Calculated properties

| compound | symmetry | case | expt. | functional | remark | cell volume per atom [Å^3/atom] |
|---|---|---|---|---|---|---|
| D022 VAl3 | I4/mmm | -2.4% uniaxial strain along [110] | - | r²SCAN | - | 14 |
| zinc-blende boron monophosphide | - | +0.75% (110) biaxial strain | unstrained BP (F-43m): volume = 11.68 Å³/atom (diffraction) | r²SCAN | - | 12 |
| rock-salt rubidium fluoride | - | - | volume = 22.43 Å³/atom (diffraction) | GGA-PBE | - | 24 |
| cubic aluminium antimonide | - | - | volume = 28.86 Å³/atom (diffraction) | PBEsol+SOC | - | 29 |
| cubic BAs | F-43m | +1.6% uniaxial strain along [001] | unstrained BAs (F-43m): volume = 13.63 Å³/atom (diffraction) | MACE-MPA-0 (machine-learned potential) | - | 14 |
| Heusler ScPd2In | Fm-3m | - | - | PET-OMAD-S (machine-learned potential) | - | 17 |
| cristobalite-type boron arsenate | - | under 6 GPa | BAsO4 (I-4) at ambient pressure: volume = 11.26 Å³/atom (diffraction) | GGA-PBE | - | 11 |
| trigonal niobium hemicarbide | P-3m1 | - | - | r²SCAN | - | 14 |
| rock-salt ScAs | Fm-3m | - | volume = 20.39 Å³/atom (diffraction) | r²SCAN | - | 21 |
| tetragonal Co-Ru-Al compound CoRuAl₂ | P4/mmm | (1+1) SL | - | r²SCAN | - | 12 |
| tetragonal ordered Rb₀.₅K₀.₅Br | P4/mmm | - | - | GGA-PBE | - | 41 |
| rutile magnesium difluoride | - | - | volume = 10.87 Å³/atom (diffraction) | PET-OMat-S (machine-learned potential) | - | 11 |
| cubic HfNiGe (hafnium nickel germanide) | F-43m | - | - | GGA-PBE | - | 17 |
| tetragonal C1 Ge3 | P-4m2 | - | - | PET-OMAD-S (machine-learned potential) | - | 17 |
| Ba2CuO2Cl | R-3m | +1.5% uniaxial strain along [0001] | unstrained Ba2CuO2Cl (R-3m): volume = 24.99 Å³/atom (diffraction) | PET-MAD-S 1.6 (machine-learned potential) | - | 25 |
| Rh | Fm-3m | - | volume = 13.75 Å³/atom (diffraction) | BLYP | - | 15 |
| gallium(III) antimonide-I | - | +1.2% (001) biaxial strain | - | PBE+D3 | - | 30 |
| hcp Cd | P63/mmc | at 4 GPa | Cd (P63/mmc) at ambient pressure: volume = 21.59 Å³/atom (diffraction) | r²SCAN | doubtful: the cell's symmetry or starting geometry may have kept it from a lower structure | 20 |
| hexagonal niobium diboride | - | +1% (11-20) biaxial strain | - | r²SCAN | - | 9 |
| rhombohedral ordered Ga₀.₅Al₀.₅N | R-3m | +2% (11-20) biaxial strain | - | GGA-PBEsol | - | 9 |
| hexagonal C1 Nb2 Si1 | P-6m2 | - | - | PET-OMAD-S (machine-learned potential) | - | 14 |
| MgZnSe2 | R-3m | -2.4% uniaxial strain along [0001] | - | GGA-PBE | - | 20 |
| GeSi7 | I-42m | - | - | r²SCAN | - | 20 |
| Nb2W2CN | P4mm | - | - | GGA-PBEsol | - | 13 |